Computed values

According to PBEsol, HfNi<sub>5</sub> in F-43m has a density of states within about 0.4 eV of the Fermi energy of 1.306 states/eV per atom, a degree of spin polarisation around E<sub>F</sub> of -7.84 %, a VRH shear modulus G of 101.7 GPa, a Hill Young's modulus E<sub>H</sub> of 263.4 GPa, a c<sub>11</sub> of 335.7 GPa and a c<sub>12</sub> of 153.8 GPa. According to r²SCAN+SOC, Ga2Sn4BiAs in I-4 has a density of states within about 0.4 eV of the Fermi energy of 0.100 states/eV per atom and an energy of mixing ΔE<sub>mix</sub> (reference states: GaSn<sub>2</sub>Bi and GaSn<sub>2</sub>As, both in space group I-42d) of 14.55 meV atom⁻¹. According to r²SCAN+rVV10, Au<sub>4</sub>GeSb<sub>3</sub> in Pm-3m has a density of states within about 0.4 eV of the Fermi energy of 0.417 states/eV per atom. According to PBEsol, zinc replacing magnesium (site 3 of 3) in Ca<sub>2</sub>Mg<sub>9</sub>La in C2/m (1 in 27) has a density of states within about 0.4 eV of the Fermi energy of 0.680 states/eV per atom. According to SCAN+rVV10, a neutral manganese self-interstitial in Zr<sub>6</sub>MnSi<sub>2</sub> in P31m (27-atom cell) has a density of states within about 0.4 eV of the Fermi energy of 0.848 states/eV per atom. According to HSE06, Zr substituting for Ti in HfTiTaPd in P4mm (1 in 8) has a density of states within about 0.4 eV of the Fermi energy of 0.696 states/eV per atom. According to AM05, Ge substituting for C (site 3 of 3) in Sn3Si4C3 in P1 (1 in 9) has a density of states within about 0.4 eV of the Fermi energy of 0.166 states/eV per atom. According to vdW-DF2, a neutral carbon interstitial defect in MnAgZn in P4/nmm (24-atom cell) (remark: doubtful) has a density of states within about 0.4 eV of the Fermi energy of 0.510 states/eV per atom, a degree of spin polarisation around E<sub>F</sub> of -2.96 %, a cell spin magnetic moment of 0.672 μ_B and a largest local magnetic moment (spin contribution) of 2.464 μ_B. According to LDA, Ir<sub>3</sub>Ni<sub>5</sub>Si<sub>8</sub> in Cm has a density of states within about 0.4 eV of the Fermi energy of 0.240 states/eV per atom. At the LDA level, Co2FeAl in Fm-3m shows a density of states within about 0.4 eV of the Fermi energy of 0.688 states/eV per atom, a degree of spin polarisation around E<sub>F</sub> of -35.24 % and a largest local magnetic moment (spin contribution) of 2.603 μ_B. In experiments on CoFe0.5Al0.5 (Pm-3m), the ordered moment is 2.68 μB (film, 10 nm, for Fe, 300 K, XMCD sum rules). According to TM, PdF<sub>5</sub> in C2/c has a density of states within about 0.4 eV of the Fermi energy of 0.863 states/eV per atom. At the r²SCAN+SOC level, Mn5Si3-type Y<sub>5</sub>Si<sub>3</sub> shows a density of states within about 0.4 eV of the Fermi energy of 0.562 states/eV per atom. According to PBEsol, Ge substituting for In (8-fold site) in IrIn3 in P42/mnm (1 in 24) has a density of states within about 0.4 eV of the Fermi energy of 0.330 states/eV per atom. At the PBEsol level, phosphorus replacing nitrogen (next to 3 Hf and 3 V) in HfV<sub>3</sub>Ga<sub>2</sub>N<sub>2</sub> in P3m1 (1 in 8) shows a density of states within about 0.4 eV of the Fermi energy of 0.660 states/eV per atom. According to BEEF-vdW, TiCo7Al8 in Cmmm (middle pair) has a density of states within about 0.4 eV of the Fermi energy of 0.553 states/eV per atom, a degree of spin polarisation around E<sub>F</sub> of 21.75 %, a cell spin magnetic moment of 4.94 μ_B and a largest local magnetic moment (spin contribution) of 0.606 μ_B. According to HSE06, a neutral Sb-on-Ru antisite in Ru4NdSb12 in Im-3 (simulation box of 34 atoms) (remark: doubtful: the run may have ended in a false, metastable or unconverged electronic or spin state) has a density of states within about 0.4 eV of the Fermi energy of 0.195 states/eV per atom, a degree of spin polarisation around E<sub>F</sub> of 22.97 %, a cell spin magnetic moment of 2.229 μ_B and a largest local magnetic moment (spin contribution) of 1.079 μ_B. At the HSE12 level, a neutral Zn-on-Ni antisite in ScNi2Zn in P4/mmm (32-atom cell) shows a density of states within about 0.4 eV of the Fermi energy of 0.250 states/eV per atom. At the LDA level, a neutral nitrogen interstitial defect in Ag<sub>3</sub>Ga<sub>2</sub>Al<sub>6</sub> in R-3m (44-atom cell) shows a density of states within about 0.4 eV of the Fermi energy of 0.310 states/eV per atom. According to r²SCAN+SOC, a neutral Cu vacancy (6-fold site) in Zr2Cu2P3 in P-1 (28-atom cell) has a density of states within about 0.4 eV of the Fermi energy of 0.333 states/eV per atom. At the TM level, neutral antisite titanium on the cobalt sublattice in Ti<sub>5</sub>Co<sub>3</sub> in P6<sub>3</sub>/mcm (32-atom cell) shows a density of states within about 0.4 eV of the Fermi energy of 1.114 states/eV per atom. According to r²SCAN+rVV10, silver replacing platinum (next to 4 Co and 8 Fe) in Fe<sub>4</sub>CoPt<sub>3</sub> in C2/m (1 in 12) (remark: doubtful: the cells may differ in a second way, such as a distortion that only some of them made, so their differences needn't come from the stated change) has a density of states within about 0.4 eV of the Fermi energy of 0.569 states/eV per atom, a degree of spin polarisation around E<sub>F</sub> of -56.06 %, a cell spin magnetic moment of 60.82 μ_B and a largest local magnetic moment (spin contribution) of 3.268 μ_B. According to r²SCAN+rVV10, YNiAl5 in P4/mmm has a density of states within about 0.4 eV of the Fermi energy of 0.299 states/eV per atom. According to PBEsol, titanium replacing zirconium (8-fold site) in Zr<sub>5</sub>Ir<sub>3</sub> in P6<sub>3</sub>/mcm (1 in 20) has a density of states within about 0.4 eV of the Fermi energy of 0.855 states/eV per atom. At the LDA level, HfFe<sub>5</sub>B<sub>2</sub> in Immm shows a density of states within about 0.4 eV of the Fermi energy of 0.808 states/eV per atom, a degree of spin polarisation around E<sub>F</sub> of -22.72 % and a largest local magnetic moment (spin contribution) of 1.885 μ_B. According to PBEsol, cobalt replacing chromium in MoCr<sub>2</sub> in Fd-3m (1 in 16) has a density of states within about 0.4 eV of the Fermi energy of 1.338 states/eV per atom. At the r²SCAN+SOC level, silver replacing copper in YbCuPbSe<sub>3</sub> in Cmcm (1 in 6) shows a density of states within about 0.4 eV of the Fermi energy of 1.794 states/eV per atom. At the HSE06 level, neutral antisite copper on the aluminum sublattice in TiIrCuAl in F-43m (32-atom cell) shows a density of states within about 0.4 eV of the Fermi energy of 0.537 states/eV per atom. At the r²SCAN+rVV10 level, neutral antisite tantalum on the platinum sublattice in TaFePt<sub>2</sub> in I4/mmm (36-atom cell) shows a density of states within about 0.4 eV of the Fermi energy of 0.539 states/eV per atom, a degree of spin polarisation around E<sub>F</sub> of -25.07 %, a cell spin magnetic moment of 22.96 μ_B and a largest local magnetic moment (spin contribution) of 2.917 μ_B. At the HSE12 level, Ge substituting for Ga (site 3 of 3) in ScRh6Ga5 in C2/m (1 in 15) shows a density of states within about 0.4 eV of the Fermi energy of 0.252 states/eV per atom. At the r2SCAN level, Y<sub>5</sub>ScSb<sub>6</sub> in C2/m shows a density of states within about 0.4 eV of the Fermi energy of 0.120 states/eV per atom. According to PBEsol, Ti<sub>6</sub>V<sub>2</sub>FePt<sub>3</sub>N<sub>3</sub> in C2/m (remark: doubtful: it relaxed to a cell whose proportions differ from the given one's by over 8%) has a density of states within about 0.4 eV of the Fermi energy of 0.858 states/eV per atom, a degree of spin polarisation around E<sub>F</sub> of 5.40 %, a largest local magnetic moment (spin contribution) of 0.558 μ_B and an energy of mixing ΔE<sub>mix</sub> (reference states: Ti<sub>2</sub>VPtN and Ti<sub>2</sub>FePtN, both in space group P4/mmm) of 0.941 meV atom⁻¹. At the optB88-vdW level, Ba2NiSbO6 in Fm-3m shows a density of states within about 0.4 eV of the Fermi energy of 0.600 states/eV per atom.